Computed values

With DFT (r2SCAN), we obtain for Sr2YAgSe4 (#10) (at 8 gigapascals) a lowest q = 0 optical phonon frequency ν_opt (minus sign if imaginary) of 35.96 cm^-1, an average electronic part of the relative permittivity of 6.477 and a n_∞ (orientational average) of 2.545.
Calculations on HfPtSe2Te2 (#8) with r2SCAN+D3(BJ) yield a calculated electronic band gap of 0.00 eV.
Calculations on InSbTe4 (C2/m) with DFT (PBEsol) (remark: without LO-TO splitting) yield a top zone-centre optical mode of 141 cm^-1.
With HSE06+D3, we obtain for BiSBr (bismuth sulfobromide) (#11) (-1.6% biaxial strain parallel to (100)) a first-shell S bond distance (max.) of 2.712 angstrom and an ε_⊥ (normal to the (100) plane) of 2.324 %.
Calculations on HfV2WO10 (P4) with r2SCAN+rVV10 (remark: doubtful) yield an average electron effective mass of 1.35 m_e.
Calculations on SrCa2P2 (#164) with DFT (r2SCAN) yield a formation energy from the elements of -1.34 eV/atom.
With AK13, we obtain for Ba3SiSe4O (R3m) an average electronic part of the relative permittivity of 4.240, a n_∞ (orientational average) of 2.059 and a n_e − n_o of -0.218.
With DFT (PBEsol), we obtain for Pb4CdTe5 (#139) a lowest q = 0 optical phonon frequency ν_opt (minus sign if imaginary) of -39.03 cm^-1.
Calculations on ReAlPb (I4mm) with WC yield a formation energy from the elements of 0.35 eV/atom.
With SevenNet-0 (machine-learned potential), we obtain for Mg3ZnSi4O12 (C2) a speed of sound (shear waves, polycrystal) of 3.530 km/s and a Debye temperature from elastic constants of 486.4 K.
With hybrid DFT (HSE06), we obtain for PdPtF6 (#148) (uniaxial ε_[0001] = +1%, ε_⊥ = 0) (remark: doubtful: it relaxed to a cell whose proportions differ from the given one's by over 8%) a calculated electronic band gap of 0.00 eV.
With HSE06+D3(BJ), we obtain for CuSeO3 (copper selenite) (#2) (at 4 gigapascals) (remark: not the ground state) a maximum local spin moment of 0.756 μB. Experimentally, CuSeO3 (monoclinic, P21/c) at ambient pressure has an ordered moment of 0.73 μB (for Cu, 1.5 K, neutron diffraction).
Calculations on Ga4AlP3As2 (R3m) (+1.5% biaxial strain in the (10-10) plane) with DFT (r2SCAN) (remark: without LO-TO splitting) yield a top zone-centre optical mode of 418 cm^-1.
Calculations on SrPt3Zn2 (#191) with DFT (PBEsol) yield a calculated electronic band gap of 0.00 eV.
With r2SCAN+rVV10, we obtain for Hf3InN (#221) (using the Ti3InN cell parameters) a calculated electronic band gap of 0.00 eV.
With DFT (r2SCAN), we obtain for SiO2 (silica) (#5) (uniaxial strain ε = +1.5% along [100]) a lowest q = 0 optical phonon frequency ν_opt (minus sign if imaginary) of 53.84 cm^-1, an average electronic part of the relative permittivity of 1.974 and a n_∞ (orientational average) of 1.405. Measurements on unstrained SiO2 (phase not stated) find an electronic permittivity of 2.3 (from n squared). Measurements on unstrained SiO2 (quartz, P3121) find a refractive index of 1.553 (at 589.3 nm, 293 K).